Simulation summary

Experiment gives In2O3 (R-3c) a band gap of 3.0 eV (corundum type, approximate). With mBJ, we obtain for rhombohedral In$_2$O$_3$ a computed electronic band gap of 2.88 eV.
With hybrid DFT (HSE06), we obtain for orthorhombic In8 S1 Se1 Te6 (space group #35) (ε = +3% along [010], all other strain components zero) a computed electronic band gap of 0.49 eV.
Experimentally, I1 La1 O1 (P4/nmm) has an optical gap of 4.82 eV (powder, diffuse reflectance edge). Calculations on tetragonal I1 La1 O1 (space group #129) with vdW-DF2 yield a computed electronic band gap of 3.11 eV.
Experiment gives unstrained SnSe2 (CdI2 type, P-3m1) a band gap of 1.03 eV (single crystal, 77 K, indirect, forbidden transitions, phonon energy ignored, optical absorption edge). With TASK, we obtain for 1T-SnSe$_2$ (space group #164) (under +5.4% shear between [1$\bar{1}$00] and [0001]) a computed electronic band gap of 1.29 eV.
With DFT-PBE, we obtain for orthorhombic Ga2 Hf1 Mn1 (space group #65) a computed electronic band gap of 0.00 eV.
With DFT-PBEsol, we obtain for monoclinic Al1 O8 Sc1 Ta2 (space group #3) a computed electronic band gap of 3.52 eV.
Calculations on rhombohedral Li2 Nb1 O6 Ta1 (space group #148) ((0001)-plane biaxial strain: +3.6%) with DFT (LDA) yield a computed electronic band gap of 2.69 eV.
With DFT-PBEsol, we obtain for FePdNi2 (space group P4/mmm) a computed electronic band gap of 0.00 eV.